Calculated properties

TaTe2 (tantalum(IV) telluride) (space group Cmce), at the lattice parameters of ReTe2 by r2SCAN+D3(BJ) => density of states within about 0.4 eV of the Fermi level 0.545 states/eV per atom
TaWS3Se (space group P3m1), ε_biax = +0.5% in the (0001) plane by LAK => density of states within about 0.2 eV of the Fermi level 0.387 states/eV per atom
wurtzite gallium monophosphide by GW (G0W0@PBE) => calculated smallest direct gap 2.015 eV [measured: GaP (P63mc): band gap = 2.19 eV (nanostructure, film, 10 K, photoluminescence excitation)]
As4S3Te3 (space group Immm), at 2 GPa by DFT (LDA) => lattice constant a 4.069 Å, lattice constant b 5.558 Å, lattice constant c 18.78 Å, density 6.088 g/cm³, mean distance to the nearest neighbour 2.682 Å, mean distance from the As site to its first shell of neighbours 2.724 Å